We ran HSE on Li_i× in monoclinic Al3P2As in Pm (supercell size: 48 atoms) and found that its computed widest gap near the Fermi level is 1.879 eV and its computed gap between filled and empty levels is 0.000 eV.
We ran RS-DDH+SOC on Se_i× in triclinic ZnIn3AsSe4 in P1 (supercell size: 36 atoms) and found that its computed widest gap near the Fermi level is 1.415 eV and its computed gap between filled and empty levels is 1.415 eV.
When orthorhombic In4Al3Sb7 in Imm2 is calculated with OFR2, the computed widest gap near the Fermi level is 0.527 eV and the computed gap between filled and empty levels is 0.527 eV.
When SrY2O4 (Pnma) is measured, the band gap is 6.1 eV (vacuum-ultraviolet reflectance). When SrY2O4 in Fd-3m is calculated with HSE, the computed widest gap near the Fermi level is 5.303 eV and the computed gap between filled and empty levels is 5.303 eV.